## CoGeF6 (R-3), at 300 K
r²SCAN+U results
cubic-to-harmonic force ratio in percent at classical thermal displacements: 17
percent 4-phonon contribution to τ⁻¹ of heat-carrying phonons: 13
percentage of lattice thermal conductivity from wave-like tunnelling: 5

## Cr2MoSiO6 (P1, No. 1), calculated at 600 K
r²SCAN+U results
lattice contribution to the thermal conductivity parallel to a: 5.1 W m-1 K-1
κL along b: 5.3 W m-1 K-1
κ_lat (c axis): 5.6 W m-1 K-1

## BaMgTe2O7 (Ama2, No. 40)
r2SCAN results
static dielectric constant: 13.8

## BaSr2Al2Sn2 (Immm)
PBEsol with spin–orbit coupling results
ħω_ph at 50% of cumulative ρ(77 K): 12 meV

## Ba4MgSi2N6 (Fddd, No. 70)
r2SCAN results
maximum phonon frequency: 885 cm^-1
highest zone-center longitudinal optical phonon frequency: 885 cm^-1
mean vibrational frequency: 342 cm^-1
equivalent Debye temperature for the first phonon frequency moment: 655 K
largest gap in the vibrational density of states (VDOS): 79 cm^-1
zero-point energy (ZPE): 63.5 meV per atom

## kieserite (MgSO4·H2O)
r2SCAN results
V/N: 9.9 Å^3/atom
expt.: volume = 9.88 Å³/atom (diffraction)

## LuBi2O4Br (P4/mmm, No. 123)
r2SCAN results
formation energy per atom: -2.15 eV per atom

## CuMgAs2O7 (P21/c)
r2SCAN results
one-dimensional rms displacement of Cu atoms at 0 K: 0.043 Å
one-dimensional rms displacement of Mg atoms at 0 K: 0.052 Å
one-dimensional rms displacement of As atoms at 0 K: 0.035 Å
one-dimensional rms displacement of O atoms at 0 K: 0.061 Å

## Mg3PdO2(BO3)2 (C2/m), at 300 K
r2SCAN results
phonon frequency at 50% of cumulative κ_lat (grain size 100 nm): 159 cm^-1
phonon frequency at 90% of cumulative κ_lat (grain size 100 nm): 302 cm^-1

## Ca2NbO3N (Cmc21, No. 36), calculated at 600 K
r2SCAN results
cubic-to-harmonic force ratio in percent at classical thermal displacements: 20
percent 4-phonon contribution to τ⁻¹ of heat-carrying phonons: 7
percentage of lattice thermal conductivity from wave-like tunnelling: 16

## CaCu2S2 (P-3m1, No. 164)
r2SCAN results
position of the strongest infrared absorption band: 229 cm^-1
maximum IR mode intensity: 830 km/mol
sum of IR intensities: 1392 km/mol
highest infrared-active longitudinal optical mode frequency: 328 cm^-1

## Ga3AlSe4 (P63mc, No. 186)
r²SCAN+rVV10 and r²SCAN results
C11: 103 GPa
C12: 27.8 GPa
C13: 9.9 GPa
C33: 33.1 GPa
C44: 8.9 GPa

## Zn4MnSe5 (Cm)
r2SCAN results
dNN(Zn–Se): 2.45 Å
dNN(Mn–Se): 2.51 Å

## malayaite (CaSnSiO5)
r2SCAN results
remark: has imaginary modes
minimum phonon frequency (negative if imaginary): -24 cm^-1
maximum phonon frequency: 1005 cm^-1
highest zone-center longitudinal optical phonon frequency: 1005 cm^-1

## Cs2GeSe4 (C2/m), at 300 K
r²SCAN+rVV10 results
median free path ℓ of the phonons that carry heat: 11 nm
median phonon group velocity (heat-carrying modes): 1.3 km s⁻¹
thermal-conductivity-weighted median phonon lifetime: 6.7 ps

## La2ScSbO7 (Imma, No. 74)
r2SCAN results
position of the strongest infrared absorption band: 362 cm^-1
maximum IR mode intensity: 1863 km/mol
sum of IR intensities: 10289 km/mol
highest infrared-active longitudinal optical mode frequency: 696 cm^-1

## Ag2MgSnSe4 (I-42m, No. 121)
r²SCAN+rVV10 results
calculated Eg (direct): 0.44 eV
calculated band-gap energy (incl. SOC): 0.39 eV

## MnRhSnO6 (P42nm, No. 102)
PBEsol+U results
remark: signs depend on the cell's orientation
piezoelectric charge constant (d15): 0.5 pC/N
piezoelectric charge constant (d31): 0.2 pC/N
piezoelectric charge constant (d33): -0.2 pC/N

## Ti2TeSe6 (C2/m, No. 12)
r²SCAN with spin–orbit coupling results
remark: The undoped crystal's own electrons and holes change the coefficient by 10 μV/K or more up to 10¹⁹ per cm³ at 300 K, up to 10²⁰ at 600 K and up to 10²⁰ at 900 K, and the second set's often at heavier doping and lower temperature too. Those values hang on the gap, and on giving electrons and holes the same relaxation time. r2SCAN usually makes a gap too narrow. HSE06 gives these bands a gap of 0.38 eV
Seebeck coefficient S of the undoped material in its most conductive direction at 300 K: -67 μV/K
Seebeck coefficient S of the undoped material in its most conductive direction at 600 K: -50 μV/K
Seebeck coefficient S of the undoped material in its most conductive direction at 900 K: -18 μV/K
intrinsic thermopower along the second most conductive direction at 300 K: 119 μV/K
intrinsic thermopower along the second most conductive direction at 600 K: 78 μV/K
intrinsic thermopower along the second most conductive direction at 900 K: 44 μV/K

## HfFeRuSi (F-43m, No. 216)
r2SCAN results
max. longitudinal piezo coefficient e: 0.32 C m⁻²
maximum longitudinal piezoelectric strain coefficient: 1.5 pC/N
maximum piezoelectric strain constant in shear: 2.6 pC/N
absolute value of the hydrostatic piezoelectric charge coefficient: 0.0 pC/N
maximum g33 over all directions: 3.4 mV m/N
maximum piezoelectric coupling k² for the thickness mode: 0.1 %

## BaCo2(PO4)2 (R-3, No. 148)
r²SCAN+U results
maximum phonon frequency: 1167 cm^-1
mean vibrational frequency: 447 cm^-1
equivalent Debye temperature for the first phonon frequency moment: 857 K
largest gap in the vibrational density of states (VDOS): 299 cm^-1
zero-point energy (ZPE): 83.1 meV per atom
specific heat at constant volume at 298 K: 0.501 J/(g K)

## tetragonal silver indium disulfide, hole carriers
HSE06 with spin–orbit coupling results
largest ratio of power factor to scattering time at 300 K with a thermopower of at least 100 μV/K in magnitude: 10 ×10¹⁰ W/(m K² s)

## Yb4Mg4Fe3H22 (P-43m, No. 215)
r2SCAN results
remark: has imaginary modes
minimum phonon frequency (negative if imaginary): -60 cm^-1

## Na2U2SiO8F2 (I41/amd, No. 141)
r2SCAN results
highest infrared-active longitudinal optical mode frequency: 1033 cm^-1

## SbSe (Imm2, No. 44)
r²SCAN with spin–orbit coupling results
remark: The undoped crystal's own electrons and holes change the coefficient by 10 μV/K or more up to 10²⁰ per cm³ at 300 K, up to 10²⁰ at 600 K and up to 10²⁰ at 900 K, and the second set's often at heavier doping and lower temperature too. Those values, of which some even have their sign reversed, hang on the overlap, and on giving electrons and holes the same relaxation time. r2SCAN can close a real gap. HSE06 gives these bands a gap of 0.02 eV
c-axis electrical conductivity per relaxation time σ/τ of the undoped material at 300 K: 5.7 ×10¹⁸ per Ω m s
c-axis electrical conductivity per relaxation time σ/τ of the undoped material at 600 K: 12 ×10¹⁸ per Ω m s
c-axis electrical conductivity per relaxation time σ/τ of the undoped material at 900 K: 21 ×10¹⁸ per Ω m s

## Ba2Mg2As2O (C2/m)
r2SCAN results
rms displacement u_rms of Ba along [100] at T = 298 K: 0.096 Å
rms vibrational amplitude of Ba in the b direction at 298 K: 0.113 Å
rms displacement of Ba along c at 298 K: 0.107 Å
rms displacement u_rms of Mg along [100] at T = 298 K: 0.082 Å
rms vibrational amplitude of Mg in the b direction at 298 K: 0.093 Å
rms displacement of Mg along c at 298 K: 0.099 Å

## half-Heusler GdNiSb
r2SCAN results
average on-site force constant of Gd: 147 N/m
average on-site force constant of Ni: 76 N/m
average on-site force constant of Sb: 136 N/m

## MoCr2Si6 (C222, No. 21)
r2SCAN results
maximum phonon frequency: 498 cm^-1
highest zone-center longitudinal optical phonon frequency: 498 cm^-1
mean vibrational frequency: 316 cm^-1
equivalent Debye temperature for the first phonon frequency moment: 606 K
largest gap in the vibrational density of states (VDOS): 0 cm^-1
zero-point energy (ZPE): 58.7 meV per atom

## BaTaF7 (P21/m, No. 11), hole carriers
HSE06 with spin–orbit coupling results
remark: The holes are so heavy that they may hop rather than move in bands, which the calculation assumes
900 K Seebeck coefficient when doped to 1e+18 carriers per cubic centimeter: 877 μV/K
900 K Seebeck coefficient when doped to 1e+19 carriers per cubic centimeter: 679 μV/K
900 K Seebeck coefficient when doped to 1e+20 carriers per cubic centimeter: 480 μV/K
900 K Seebeck coefficient when doped to 1e+21 carriers per cubic centimeter: 282 μV/K

## CuMgO2 (Cmme, No. 67), calculated at 300 K
r2SCAN results
cubic-to-harmonic force ratio in percent at classical thermal displacements: 17
percent 4-phonon contribution to τ⁻¹ of heat-carrying phonons: 8
percentage of lattice thermal conductivity from wave-like tunnelling: 2

## Ba2SmSbO6 (Fm-3m, No. 225), conduction-band electrons
r²SCAN with spin–orbit coupling results
900 K Seebeck coefficient when doped to 1e+18 carriers per cubic centimeter: -618 μV/K
900 K Seebeck coefficient when doped to 1e+19 carriers per cubic centimeter: -423 μV/K
900 K Seebeck coefficient when doped to 1e+20 carriers per cubic centimeter: -248 μV/K
900 K Seebeck coefficient when doped to 1e+21 carriers per cubic centimeter: -116 μV/K

## GaCr3TiSe8 (R3m, No. 160)
r²SCAN and PBEsol+U results
C11: 107 GPa
C12: 36.6 GPa
C13: 30.3 GPa
C33: 106 GPa
C44: 28.3 GPa
C14: 6.6 GPa